Simulation summary

Crystal & Symmetry & experiment & Functional & Volume per atom [Å^3/atom] \\
\hline
rhombohedral manganese nickel arsenide (Mn$_{2}$Ni$_{3}$As) & R$\bar{3}$m & - & r²SCAN & 12.7 \\
monoclinic rubidium potassium thallium iodide (Rb$_{2}$KTlI$_{4}$) & P2/m & - & r²SCAN+rVV10 & 45.5 \\
monoclinic KH$_{3}$PO$_{3}$F & P2$_{1}$/c & volume = 12.70 Å³/atom (diffraction) & r²SCAN & 12.4 \\
monoclinic sodium thallium chloride (NaTl$_{4}$Cl$_{5}$) & C2/m & - & r²SCAN+rVV10 & 29.6 \\
orthorhombic Zr-Co-Rh compound Zr$_{6}$Co$_{2}$Rh & Immm & - & r²SCAN & 19.1 \\
trigonal actinium nickel rhenium oxide (AcNiReO$_{6}$) & P312 & - & r²SCAN+U & 13.9 \\
trigonal rubidium dysprosium cadmium bromide (RbDyCdBr$_{6}$) & P$\bar{3}$1c & - & r²SCAN+rVV10 & 36.2 \\
trigonal europium silver telluride (EuAg$_{2}$Te$_{2}$) & P$\bar{3}$m1 & - & r²SCAN+rVV10 & 28.0 \\
orthorhombic yttrium scandium selenide (Y$_{3}$ScSe$_{4}$) & Cmmm & - & r²SCAN & 23.0 \\
Ba3BiSn2O9 & P-3m1 & - & r²SCAN & 15.0 \\
monoclinic Pd-Au-Zn compound PdAu$_{3}$Zn$_{6}$ & P2$_{1}$/m & - & r²SCAN & 15.0 \\
orthorhombic yttrium gold arsenide (Y$_{2}$AuAs) & Cmcm & - & r²SCAN & 24.6 \\